Computed values

crystal	symmetry	case	theory	remark	work function [eV]	lab value
C4 V1 W1 Zr2	-	(11-20) thin film, about 8 Å thick, with Hf for the outermost Zr	PBEsol	-	3.83	-
Co1 Pd3(110) slab	P4/mmm	3.8 Å film	HSE12s	-	4.68	-
S4 Sn1 Y5(100) slab	I4/m	13.3 Å film	r2SCAN	-	2.75	-
LaYPt2	Amm2	(010) surface, 3.8 Å film	r2SCAN+D3(BJ)-ATM	-	2.60	-
D024 TiPt3(0001) slab	-	6.7 Å film	optB86b-vdW	-	5.38	TiPt3 (Pm-3m): work function 5.02 eV (single crystal, (111) face, ultraviolet photoelectron spectroscopy)
Hf1 Si2 Ta3(110) slab	Fmm2	8.8 Å film	PBEsol	-	3.97	-
Ca2 P1 Pt1(010) slab	Amm2	6.4 Å film	PBEsol	-	3.57	-
ordered InP0.2As0.8(110) slab	I4/mmm	11.2 Å film	r2SCAN	-	4.73	-
Au1 Ru1 Ta1(110) slab	I4mm	4.7 Å film	WC	-	4.91	-
Ga1 Ir2 Ni5(110) slab	Fmmm	10.4 Å film	vdW-DF2	-	5.43	-
Mn1 Ni3(0001) slab	P63/mmc	6.1 Å film	HSE06	doubtful	4.20	-
Au2Sn	I4/mmm	(101) surface, 10.2 Å film	HSE06	doubtful	4.26	-
NiCu	C2/m	(001) surface, 17.0 Å film	r2SCAN	doubtful	4.53	-
Fe1 Ni1	-	(110) thin film, about 9 Å thick ({100} on the underlying cubic axes), with Ru for the outermost Fe	r2SCAN	-	4.78	-
Au1 Ni2 Zr2(100) slab	P4/mbm	10.4 Å film	r2SCAN	-	3.60	-
Ca1 Ge2 La1 Pd4(11-20) slab	P-6m2	10.9 Å film	HSE06	-	3.66	-
Au1 Pd2 Sn4(10-11) slab	R-3m	11.2 Å film	HSE06	doubtful	4.36	-
Ir2 Ti3 W1(101) slab	P4/mmm	8.8 Å film	r2SCAN	-	4.15	-
Ir1 Rh1(001) slab	Pmmn	10.8 Å film	rev-vdW-DF2	-	4.80	-
Hf5 N4(001) slab	I4/m	9.1 Å film	PBEsol	-	2.90	-
Al4 Co1 Ni2(0001) slab	R-3m	19.4 Å film	vdW-DF-cx	-	4.10	-
Au1 Bi1 Pd2	-	(110) thin film, about 9 Å thick, with Cu for the outermost Au	PBEsol	-	4.58	-
Ir3 Rh1(111) slab	Pm-3m	8.8 Å film	LDA	-	5.71	-
Y3RhPd2Sn3	P-62m	(10-10) surface, 13.0 Å film	mBEEF	-	3.25	-